Pb2AsTaO6 [Fm-3m, #225] | PET-MAD-S 1.6 (machine-learned potential) | cell volume per atom: 13.7 Å^3/atom
Ba2Ru2N3F3 [Fmm2, #42], +0.8% uniaxial strain along [100] | DFT (PBE) | longest Ru bond length in the first coordination shell: 1.860 Å | ⟨ε_⊥⟩: -0.355 %
CdF2 [P42/mnm, #136], +2.4% biaxial strain in the (001) plane | PBE0@PBE | computed smallest direct gap: 5.675 eV [experiment: unstrained CdF2 (Fm-3m): smallest direct gap 8.4 eV]
Mg3Al4 [C2/m, #12], +2% biaxial strain in the (001) plane | rev-vdW-DF2 | electronic DOS g(E_F): 0.399 states/eV per atom
Nb2AsP [Imm2, #44], -1.5% uniaxial strain along [010] | optB88-vdW (remark: doubtful) | electronic density of states near the Fermi level (within about 0.2 eV): 0.209 states/eV per atom
Cr3Fe3Sn2 [P-6m2, #187], +2% uniaxial strain along [0001], other dimensions held | DFT (PBE) | mean NN distance: 2.467 Å | minimum first-shell distance around Sn: 2.755 Å | longest Sn bond length in the first coordination shell: 2.891 Å
Al2TaNbO8 [Cm, #8], +2.4% biaxial strain in the (010) plane | SevenNet-l3i5 (machine-learned potential) | strain energy: 13.77 meV/atom | mean biaxial stress (tension positive): 7.183 GPa
Mn2AlB2 MAB phase [Cmmm, #65], +1% uniaxial strain along [100] | r2SCAN meta-GGA | magnetization M: 0.82 μ_B/atom
Co2NiCu2 [Immm] | DFT (PBEsol) | magnetization M: 0.68 μ_B/atom
Al2InGa3Sb6 [P31m, #157], -2.4% biaxial strain in the (0001) plane | DFT (PBEsol) | (0001) out-of-plane strain: 1.101 %
NbCo2Cu [P3m1, #156] | MACE-MPA-0 (machine-learned potential) (remark: without LO-TO splitting) | highest optical phonon frequency at Γ: 235 1/cm
Li2Ni3SbO8 [R-3m, #166], +4.5% biaxial strain in the (0001) plane | DFT (PBEsol) | lattice parameter a: 6.041 Å | c: 14.17 Å | calculated density: 4.892 g/cm3 | mean NN distance: 1.990 Å | minimum first-shell distance around Sb: 2.010 Å | longest Sb bond length in the first coordination shell: 2.010 Å
Cd2SSe [P3m1], -2.4% biaxial strain in the (0001) plane | MACE-MPA-0 (machine-learned potential) | strain energy: 7.960 meV/atom | mean biaxial stress (tension positive): -1.920 GPa
AuPbAlAs2 [Pmmm, #47] | PBE+D3(BJ) | cell volume per atom: 27.5 Å^3/atom
SrHfS3 [Pm-3m] | DFT (PBE) | cell volume per atom: 24.5 Å^3/atom
Li2CuMn3O8 [R-3m] | MACE-MPA-0 (machine-learned potential) | cell volume per atom: 10.4 Å^3/atom
W4Ag3 [Fmm2, #42] | DFT (PBE) | electronic density of states near the Fermi level (within about 0.2 eV): 0.606 states/eV per atom
Li3GaN2 [I41/amd, #141] | DFT (PBEsol) (remark: without LO-TO splitting) | highest optical phonon frequency at Γ: 931 1/cm
FeCoC2O6 [P-1, #2] | PBE+U | magnetization M: 0.00 μ_B/atom
NiMoP2 [P63/mmc], +2.4% uniaxial strain along [0001] | r2SCAN meta-GGA | cell volume per atom: 13.5 Å^3/atom
fcc Pd | EAM (force field) | cell volume per atom: 14.7 Å^3/atom [experiment: volume 14.75 Å³/atom (diffraction)]
Al3As2Sb [Imm2], +2% uniaxial strain along [010] | DFT (PBEsol) | minimum optical phonon frequency ω_min at the Γ point (imaginary modes negative): 72.27 1/cm
NiAs-type TiAs, +1.6% biaxial strain in the (0001) plane | DFT-LDA | computed band gap: 0.00 eV
InNbC2 [P63mc, #186] | GLLB-SC | computed band gap: 0.95 eV